Calculated properties

r²SCAN+D3(BJ) predicts that MoSeTe in C2/m has a density of 7.144 g/cm³, a mean distance to the nearest neighbour of 2.605 Å, a lattice constant a of 14.79 Å, a lattice constant b of 3.334 Å, a lattice constant c of 6.279 Å and a β of the conventional cell of 114.7 °.

r²SCAN+rVV10 gives SrBr2 in R-3m a volume of 36.3 Å³/atom. When SrBr2 (P4/n) is measured, the volume is 32.22 Å³/atom (diffraction).

r2SCAN gives AlAgGeO4 in No. 82 (-1.2% biaxial strain in the (001) plane) a strain normal to the (001) plane of 1.758 %.

rMS-RPBEl gives RbMnSb in P4/nmm (remark: not the ground state) a volume of 35.0 Å³/atom. In experiments on it, the volume is 31.60 Å³/atom (diffraction).

vdW-DF3-opt2 gives AlZn2Cu5 in No. 139 a volume of 12.3 Å³/atom.

PBEsol gives Ruddlesden–Popper Sr3V2O7 in I4/mmm (at 4.5 GPa) a density of states within about 0.4 eV of the Fermi level of 0.287 states/eV per atom and a largest spin moment on one atom of 0.002 μB.

r2SCAN predicts that thiourea (CH4N2S) in No. 62 (+2.4% uniaxial strain along [001]) has a hole mass (harmonic mean over directions) of 1.550 m_e.

PBEsol predicts that In4Ir in No. 229 has a formation energy of 0.00 eV/atom.

rev-vdW-DF2 predicts that Al6Se5S in No. 156 (at 1 GPa) has an electron effective mass of 0.42 m_e.

HSE06 gives GaIn2BAs4 in No. 121 a volume of 22.7 Å³/atom.

SevenNet-l3i5 (machine-learned potential) predicts that Y2ScAlO6 in R-3 (-1.6% uniaxial strain along [0001]) has a lowest optical phonon at the zone centre (negative if imaginary) of 107.5 cm⁻¹.

PBEsol predicts that AlGaHgSe3Te in No. 1 has a hole mass (harmonic mean over directions) of 0.259 m_e.